PBEsol gives Cu2Ga3Al3 [P-4m2] (at 5 GPa) an electronic density of states near the Fermi level (within about 0.2 eV) of 0.325 states/eV per atom.

PBEsol predicts that Ba2BiNbO6 [P4/mmm] (at 2 GPa) has an electronic density of states near the Fermi level (within about 0.2 eV) of 0.132 states/eV per atom.

r2SCAN predicts that rocksalt InSe [Fm-3m] has an electronic density of states near the Fermi level (within about 0.2 eV) of 0.484 states/eV per atom.

PBE+D3(BJ) predicts that monoclinic SnSTe [P21/m] ((010) plane strained biaxially by +1%) has an electronic density of states near the Fermi level (within about 0.2 eV) of 0.240 states/eV per atom, a strain energy of 0.880 meV/atom and an avg. in-plane stress (+ = tension) of 0.523 GPa.

PBE gives monoclinic Hf2P3I3 [Pm] ((001) plane strained biaxially by -0.8%) an electronic density of states near the Fermi level (within about 0.2 eV) of 0.206 states/eV per atom.

LAK gives tetrataenite (NiFe) an electronic density of states near the Fermi level (within about 0.2 eV) of 0.589 states/eV per atom, a mean Fermi velocity ⟨v_F⟩ of 5.258 10⁵ m/s, a DOS spin polarization near E_F of -59.18 % and a maximum local spin moment of 3.013 μ_B. Measurements on NiFe (alloy, Fm-3m) find an ordered moment of 2.6 μB (for Fe, neutron diffuse scattering).

revPBE predicts that η-AuSn4 [Ccce] (remark: doubtful) has an electronic density of states near the Fermi level (within about 0.2 eV) of 0.475 states/eV per atom.

PBEsol predicts that CaCu5-type LaCo5 [P6/mmm] (+0.8% biaxial strain in the (11-20) plane) has an electronic density of states near the Fermi level (within about 0.2 eV) of 1.568 states/eV per atom, a DOS spin polarization near E_F of -79.80 %, a maximum local spin moment of 1.452 μ_B, a strain energy of 0.617 meV/atom and an avg. in-plane stress (+ = tension) of 1.200 GPa. As measured, unstrained LaCo5 (P6/mmm) has an ordered moment of 1.76 μB (for Co, 293 K, time-of-flight neutron powder diffraction).